DFT results

Calculations on Zr substituting for Ag in hcp Ag (space group P63/mmc) (1 in 36) with r2SCAN+SOC (remark: doubtful: it includes the strain energy of another functional's geometry) yield a substitution energy of 0.45 eV. With r²SCAN, we obtain for Mg3ZnO4 (space group Cm) an a of 11.66 Å, a b lattice parameter of 3.275 Å and a lattice parameter c of 5.655 Å. Calculations on SnGeSb4Te8 (space group Pm) with HSE06+D3(BJ) yield a calculated largest spacing between adjacent energy levels near the Fermi level of 0.228 eV and a calculated energy of the lowest unoccupied state relative to the highest occupied state of 0.228 eV. Calculations on a free-standing 2D crystal of α-ZrI2 (1 layer) with r²SCAN yield an ionization potential of 4.30 eV. With r2SCAN-L, we obtain for a neutral O vacancy (next to 2 Ti and 1 Zr) in ZrTiO4 (space group I41md) (36-atom cell) a calculated largest spacing between adjacent energy levels near the Fermi level of 2.620 eV and a calculated energy of the lowest unoccupied state relative to the highest occupied state of 0.000 eV. Experiment gives undoped ZrTiO4 (alloy, Pbcn) a band gap of 3.65 eV (diffuse reflectance at room temperature). With r²SCAN, we obtain for a neutral Mo vacancy (V_Mo) (next to 8 Mo) in TaMo2 (space group P4/mmm) (24-atom cell) a density of states N(E) averaged over approximately EF ± 0.4 eV of 0.694 states/eV per atom. With PBEsol, we obtain for Ti4ZnAlC2 (space group Amm2) a density of states N(E) averaged over approximately EF ± 0.4 eV of 0.594 states/eV per atom. Calculations on Nb4Pd3Pt9 (space group Cm) with PBEsol yield a ΔHf of -0.65 eV per atom. With PBEsol, we obtain for a S substitutional on Te (S_Te) (next to 1 Be) in BeCd4Te5 (space group Cm) (1 in 15) a calculated largest spacing between adjacent energy levels near the Fermi level of 0.849 eV and a calculated energy of the lowest unoccupied state relative to the highest occupied state of 0.849 eV. Calculations on a neutral S vacancy (V_S) (next to 3 Cr and 1 Cu) in Cu2Cr3AsS8 (space group R-3m) (28-atom cell) with PBEsol+DMFT yield a largest screened d-shell local moment in the paramagnetic phase of 2.929 μ_B and a largest instantaneous d-shell magnetic moment of 3.240 μ_B. Calculations on a neutral Al vacancy (4-fold site) in MgInAlO4 (space group Cm) (28-atom cell, from the pure elements) with MS0 (remark: doubtful: it includes the strain energy of another functional's geometry) yield a defect formation energy of 10.63 eV. Calculations on In3S4 (space group P-1) with PBEsol yield a density of states N(E) averaged over approximately EF ± 0.4 eV of 0.202 states/eV per atom. With HSE06, we obtain for Sr2AgAl(010) (space group P2_1/m) (9.3 Å film) a vacuum work function of 2.83 eV. Calculations on Br substituting for Te (3-fold site) in hexagonal Sb2Te (space group P-3m1) (1 in 12) with HSE06+D3(BJ) yield a density of states N(E) averaged over approximately EF ± 0.4 eV of 0.248 states/eV per atom. Calculations on BaIr2PdGa4(11-20) (space group R-3m) (8.5 Å film) with BEEF-vdW yield a calculated electronic band gap of 0.00 eV. Calculations on TaVMo(100) (space group P4/nmm) (7.8 Å film) with PBEsol yield a density of states N(E) averaged over approximately EF ± 0.2 eV of 0.909 states/eV per atom. Calculations on an Al substitutional on Sb (Al_Sb) in Sb2Se2Te (space group R-3m) (1 in 26) with r²SCAN (remark: doubtful: it includes the strain energy of another functional's geometry) yield a substitution energy of -1.23 eV. Calculations on a neutral Ge-on-Pd antisite in Pt2PdGe (space group Fmmm) (32-atom cell) with r²SCAN yield a density of states N(E) averaged over approximately EF ± 0.4 eV of 0.390 states/eV per atom. Calculations on the (110) surface of Ru4FeAl5 (space group P4/mmm) (6.3 Å film) with PBEsol yield a mean nearest-neighbour distance of 2.512 Å, a z_max − z_min of the slab's atomic positions of 4.236 Å and a shortest interatomic contact of 2.409 Å. Calculations on ZrAuAl2(100) (space group Cmcm) (10.2 Å film) with PBEsol yield a density of states N(E) averaged over approximately EF ± 0.2 eV of 0.643 states/eV per atom. Calculations on Tl substituting for Sn (next to 1 Ge and 3 Sn) in Sn5Ge4Si3 (space group Cm) (1 in 15) with SG4 yield a density of states N(E) averaged over approximately EF ± 0.4 eV of 0.196 states/eV per atom. With r2SCAN+rVV10, we obtain for SrMgPdSi2(100) (space group I-4m2) (6.3 Å film) a density of states N(E) averaged over approximately EF ± 0.2 eV of 0.377 states/eV per atom. With PBEsol, we obtain for Al4NP3(11-20) (space group R3m) (7.4 Å film) a surface energy per unit area of 0.64 J m-2. With r²SCAN, we obtain for Ag3Hg2In3Te8 (space group P-4) an atomic volume of 34.4 A^3/atom.